{"compound": "Sr2NI", "space_group": "R-3m", "method": "HSE06", "calculated Eg [eV]": 2.79}
{"compound": "Rb2AlF5 (rubidium aluminum fluoride)", "space_group": "P4/mmm", "method": "HSE06", "calculated Eg [eV]": 8.33}
{"compound": "Cs5I4Br", "space_group": "Cmmm", "method": "HSE06", "calculated Eg [eV]": 4.62}
{"compound": "Ta3Co2 intermetallic", "space_group": "P4/mbm", "method": "r²SCAN", "calculated Eg [eV]": 0.00}
{"compound": "CaY2ZrO6", "space_group": "Ibca", "method": "r²SCAN", "calculated Eg [eV]": 4.29}
{"compound": "Ca3Ir(CN)3", "space_group": "P63/m", "method": "HSE06", "calculated Eg [eV]": 1.43}
{"compound": "Li2Ba2BeSi5O14", "space_group": "Cc", "method": "HSE06", "calculated Eg [eV]": 6.76}
{"compound": "FeVF6", "space_group": "R-3", "method": "HSE06", "calculated Eg [eV]": 2.47}
{"compound": "Tl2BaHgSe4", "space_group": "I222", "method": "r²SCAN+rVV10", "calculated Eg [eV]": 1.38}
{"compound": "Cs3LiPb4 intermetallic", "space_group": "Cmcm", "method": "HSE06", "calculated Eg [eV]": 0.91}
{"compound": "SiC", "space_group": "Imm2", "method": "PBE", "calculated Eg [eV]": 2.36, "observed": "SiC (6-layer polytype, P63mc): band gap 3.02 eV (an indirect gap, less the exciton's binding energy, at 4.2 K, by photoluminescence)"}
{"compound": "KTlPb2S3", "space_group": "Cc", "method": "HSE06", "calculated Eg [eV]": 1.85}
{"compound": "BiI3-type FeCl3", "method": "r²SCAN+U", "calculated Eg [eV]": 2.21}
{"compound": "TlCu3O2 (thallium copper oxide)", "space_group": "P-3m1", "method": "HSE06", "calculated Eg [eV]": 1.20}
{"compound": "Cs2NaTiF6 (cesium sodium titanium fluoride)", "space_group": "C2/m", "method": "r²SCAN+U", "calculated Eg [eV]": 1.98}
{"compound": "perovskite GdNiO3", "space_group": "Pnma", "method": "PBE", "calculated Eg [eV]": 0.00}
{"compound": "LiBe3AlO5 (lithium beryllium aluminum oxide)", "space_group": "R3m", "method": "HSE06", "calculated Eg [eV]": 9.13}
{"compound": "WSi2 (tungsten silicide)", "space_group": "Cmcm", "method": "PBE", "calculated Eg [eV]": 0.00, "observed": "WSi2 (hexagonal, P6222): band gap 0.4 eV (film, from temperature dependence of resistivity, resistivity versus temperature)"}
{"compound": "Cs2TeAt4I2", "space_group": "I4/mmm", "method": "HSE06", "calculated Eg [eV]": 1.19}
{"compound": "Cs2MoCl4", "space_group": "P4/mmm", "method": "HSEsol", "calculated Eg [eV]": 3.13}
{"compound": "BaAgSb", "space_group": "P-6m2", "method": "HSE06", "calculated Eg [eV]": 0.55}
{"compound": "Sr2FeO3Cl", "space_group": "P4/nmm", "method": "r²SCAN", "calculated Eg [eV]": 2.03}
{"compound": "α-BeSO4", "method": "an optimally tuned hybrid", "calculated Eg [eV]": 11.61}
{"compound": "Li2BeGeO4", "space_group": "Pc", "method": "HSE06", "calculated Eg [eV]": 6.60}
{"compound": "Na2BaTa2O7 (sodium barium tantalum oxide)", "space_group": "I4mm", "method": "r²SCAN", "calculated Eg [eV]": 2.63}
{"compound": "CaZrTeO6", "space_group": "Pna21", "method": "HSE06", "calculated Eg [eV]": 4.83}
{"compound": "Pd5PtBi4 intermetallic", "space_group": "Pmm2", "system": "spin polarisation off", "method": "r²SCAN", "calculated Eg [eV]": 0.00}
{"compound": "CeP (cerium phosphide)", "space_group": "Fm-3m", "method": "PBE", "calculated Eg [eV]": 0.00}
{"compound": "RbBaLuF6 (rubidium barium lutetium fluoride)", "space_group": "P-6", "method": "HSE06", "calculated Eg [eV]": 8.67}
{"compound": "CuCoO2 delafossite", "method": "DD-r²SCANH with spin-orbit coupling", "calculated Eg [eV]": 1.97}
{"compound": "KTlCl2 (potassium thallium chloride)", "space_group": "P4/mmm", "method": "r²SCAN+rVV10", "calculated Eg [eV]": 2.90}
{"compound": "LiBC2O6", "space_group": "Pnn2", "method": "PBE0", "calculated Eg [eV]": 8.46}